O2Te (space group Fm-3m) was studied in DFT (r2SCAN), where its volume per atom equals 12.7 Å3/atom. As measured, O2Te (P41212) has a volume of 14.70 Å³/atom (diffraction).
Within DFT (r2SCAN), HgTe5 (space group P3221) is found to have a volume per atom of 35.2 Å3/atom.
Within DFT (r2SCAN), hcp Mo is found to have a volume per atom of 16.0 Å3/atom. When Mo (Im-3m) is measured, the volume is 15.59 Å³/atom (diffraction).
Rb2CdSnTe4 (space group I-42m) was studied in r2SCAN+rVV10, where its volume per atom equals 35.9 Å3/atom.
Within DFT (r2SCAN), MgSn3 (space group Pm-3m) is found to have a volume per atom of 25.5 Å3/atom.
Within DFT-PBEsol, TiVO4 (space group Cmmm) is found to have a volume per atom of 10.0 Å3/atom.
Within DFT (r2SCAN), SiZn4 (space group R-3m) is found to have a volume per atom of 14.6 Å3/atom.
Al2O12Si4 (space group P-1) was studied in r2SCAN+rVV10, where its volume per atom equals 11.9 Å3/atom.
FO15V8 (space group Pmm2) was studied in r2SCAN+U, where its volume per atom equals 10.0 Å3/atom.
Within r2SCAN+rVV10, Cl6In3K (space group Pmc21) is found to have a volume per atom of 28.5 Å3/atom.
Within r2SCAN+rVV10, Cs2CdGeTe4 (space group I-42m) is found to have a volume per atom of 37.8 Å3/atom.
Within DFT-PBEsol, AlHf3Ir4 (space group P4/mmm) is found to have a volume per atom of 16.1 Å3/atom.
Within r2SCAN+U, CaO8V3 (space group P21/m) is found to have a volume per atom of 12.6 Å3/atom.
Ni2Ir2Pt (space group C2/m) was studied in DFT (r2SCAN), where its volume per atom equals 13.1 Å3/atom.
Within r2SCAN+U, GeMnO4 (space group Pmc21) is found to have a volume per atom of 10.1 Å3/atom.
Bi2CuMn2 (space group P-6m2) was studied in DFT (r2SCAN), where its volume per atom equals 21.4 Å3/atom.
Within r2SCAN+U, Fe2Na3O12P3Sr (space group R-3c) is found to have a volume per atom of 12.4 Å3/atom.
Cd5Ga2S5Sb2 (space group Imm2) was studied in r2SCAN+rVV10, where its volume per atom equals 25.9 Å3/atom.
Within DFT (r2SCAN), Al3O6SrTl (space group P-43m) is found to have a volume per atom of 19.2 Å3/atom.
Within r2SCAN+U, B7IO13V3 (space group F-43c) is found to have a volume per atom of 9.6 Å3/atom.
Within DFT (r2SCAN), As4SeTa5 (space group P-6m2) is found to have a volume per atom of 17.4 Å3/atom.
BiPd (space group Cmcm) was studied in r2SCAN+rVV10, where its volume per atom equals 21.1 Å3/atom. Experiment gives BiPd (P63/mmc) a volume of 22.04 Å³/atom (diffraction).
Within vdW-DF3-opt2, As2Ga4Se3Si2Te (space group P3m1) is found to have a volume per atom of 24.9 Å3/atom.
Dy6CdTiO12 (space group Cm) was studied in DFT (r2SCAN), where its volume per atom equals 13.6 Å3/atom.
Within r2SCAN+rVV10, F5H5Li2Mg3Rb2 (space group Immm) is found to have a volume per atom of 11.8 Å3/atom.
Within DFT (r2SCAN), Nb17O16Tc8V6 (space group P4mm) is found to have a volume per atom of 12.9 Å3/atom.
AlBO3 (space group Cc) was studied in DFT (r2SCAN), where its volume per atom equals 11.4 Å3/atom. In experiments on AlBO3 (R-3c), the volume is 7.91 Å³/atom (diffraction).
BaMg2O7Si2 (space group C2/c) was studied in DFT (r2SCAN), where its volume per atom equals 13.2 Å3/atom. When it is measured, the volume is 13.19 Å³/atom (diffraction).
In3S4 (space group Cmmm) was studied in DFT (r2SCAN), where its volume per atom equals 22.7 Å3/atom. In experiments on In3S4 (Fd-3m), the volume is 22.02 Å³/atom (diffraction).
Within hybrid DFT (HSE06), KMo2O4 (space group P-1) is found to have a volume per atom of 13.8 Å3/atom.
Within hybrid DFT (HSE06), K4MgPtS4 (space group Pccm) is found to have a volume per atom of 26.9 Å3/atom.
CuO5Pd4 (space group Ama2) was studied in r2SCAN+U, where its volume per atom equals 12.1 Å3/atom.